First-principles data

Ta2Se3(10-1) on a Ca(111) substrate by r²SCAN+rVV10 → ideal work of separation 1.42 J/m², shortest film–substrate distance 2.75 Å, contact potential 1.48 eV
ZnGa2O4(100)/ZnCr2O4(100) by r²SCAN+rVV10 with HSE06 band edges → VBO (film − the substrate) -1.30 eV, CBO (film − the substrate) -1.14 eV
hexagonal CdS(11-20) on a Te3SeO8(001) substrate by r²SCAN+rVV10 → ideal work of separation 0.232 J/m², shortest film–substrate distance 2.41 Å, interface dipole (ID) 0.715 eV
NaH(100) on a triclinic HfZrO4(101) [baddeleyite (-101)] substrate by r²SCAN+rVV10 → ideal work of separation 1.10 J/m², shortest film–substrate distance 2.00 Å, interface dipole (ID) -1.87 eV
tetragonal YSi2(001) on a Cs2PtCl6(110) substrate by r²SCAN+rVV10 (remark: this method failed a lab check: work of separation) → ideal work of separation 0.300 J/m²
Nb2GaC MAX phase (space group P6_3/mmc, no. 194) by r²SCAN → W_adh with Mg(0001) (DFT, r²SCAN) 2.94 J/m², wetting ratio W_ad/2γ with Mg(0001) (r²SCAN) 2.41
R-3m KPrS2(10-14) on P63/mmc BN(0001) by r²SCAN+rVV10 → ideal work of separation 0.302 J/m², shortest film–substrate distance 3.45 Å, interface dipole (ID) 0.221 eV
Ba3P4(010)/GaAs(110) by r²SCAN+rVV10 with HSE06 band edges → VBO (film − the substrate) 0.386 eV, CBO (film − the substrate) 0.151 eV
RuAl(110) on a LaRh(010) substrate by r²SCAN+rVV10 → ideal work of separation 2.74 J/m², shortest film–substrate distance 2.44 Å, contact potential 1.97 eV
tetragonal Pt-Tl compound PtTl2 (space group I4/mcm, no. 140), compare: mixture by LDA → V_0 (LDA) 21.13 A^3/atom, LDA-calculated formation enthalpy ΔH_f at 0 K -0.095 eV/atom [expt.: volume 21.58 Å³/atom (diffraction)]
Pt(001) on KTaO3(110) (cubic perovskite structure) by r²SCAN+rVV10 with HSE06 band edges → n-type Schottky barrier 0.439 eV
Fm-3m Ar(110) on I4/mmm Bi2O2Se(103) by r²SCAN+rVV10 with HSE06 band edges → VBO (film − the substrate) -5.65 eV, CBO (film − the substrate) 3.81 eV